{"formula": "CoLaMnSi2", "sg": "I-4m2, No. 119", "xc": "r2SCAN meta-GGA", "E_f [eV per atom]": -0.6}
{"formula": "Ca8Ni", "sg": "P-3m1, No. 164", "xc": "DFT (PBE)", "mean atomic volume [Å3/atom]": 38}
{"formula": "AgPa(BO3)2", "sg": "R-3", "xc": "r2SCAN with spin-orbit coupling", "VB-edge spin splitting Δv from r2SCAN [meV]": 0.000, "Rashba parameter at the VBM (r2SCAN) [eV Å]": 0.00, "r²SCAN spin-splitting energy ΔE at the CBM [meV]": 0.000, "Rashba parameter at the conduction band minimum (r2SCAN) [eV Å]": 0.00, "valley splitting energy at the top of the valence band with the r2SCAN meta-GGA [meV]": 0.000}
{"formula": "MgS2", "sg": "P-421m", "xc": "HSEsol", "E_f [eV per atom]": -0.9}
{"formula": "NiAl2", "sg": "P-62m", "xc": "r2SCAN meta-GGA", "bulk modulus B [GPa]": 141}
{"formula": "BiMg4Pd3", "sg": "R-3m, No. 166", "xc": "r2SCAN meta-GGA", "theoretical density [g/cm3]": 6.73, "formation energy with respect to competing phases [meV/atom]": 43, "atomization energy per atom [eV per atom]": 3.24, "Fermi-level density of states [per eV per atom]": 0.29}
{"formula": "Ba3Cd2O3Se2", "sg": "R3m", "case": "start: r²SCAN", "xc": "GW (G₀W₀@r2SCAN)", "computed electronic band gap [eV]": 3.3}
{"formula": "CrF4Sn", "sg": "R3, No. 146", "xc": "DFT (PBE)", "magnetic moment per atom [μB/atom]": 0.7}
{"formula": "B2F2O3Sr", "sg": "P6_3cm, No. 185", "xc": "r2SCAN meta-GGA", "E_f [eV per atom]": -3.2}
{"formula": "IrLi3O4", "sg": "Cmmm, No. 65", "xc": "r2SCAN meta-GGA", "E_f [eV per atom]": -1.6}
{"formula": "Cs2HgTe4", "sg": "I-42d", "xc": "HSE06 hybrid DFT", "computed smallest direct gap [eV]": 1.63}
{"formula": "BSiU", "sg": "P6_3/mmc, No. 194", "xc": "r2SCAN meta-GGA", "theoretical density [g/cm3]": 10.03, "formation energy with respect to competing phases [meV/atom]": 47, "atomization energy per atom [eV per atom]": 5.90, "Fermi-level density of states [per eV per atom]": 0.82}
{"formula": "Tl4WO5", "sg": "P21", "xc": "HSE06 hybrid DFT", "computed smallest direct gap [eV]": 3.22}
{"formula": "Ge2Pt3SiTi3", "sg": "P3m1, No. 156", "xc": "r2SCAN meta-GGA", "magnetic moment per atom [μB/atom]": 0.0}
{"formula": "KNaO6V2", "sg": "C2/c, No. 15", "experiment": "volume 15.07 Å³/atom (296 K, diffraction)", "xc": "r2SCAN+U", "mean atomic volume [Å3/atom]": 15}
{"formula": "BaMnO2", "sg": "P3_121, No. 152", "xc": "a test of r2SCAN's magnetic order (no splitting calculated)", "average altermagnetic spin splitting (HSE06) [eV]": 0.000}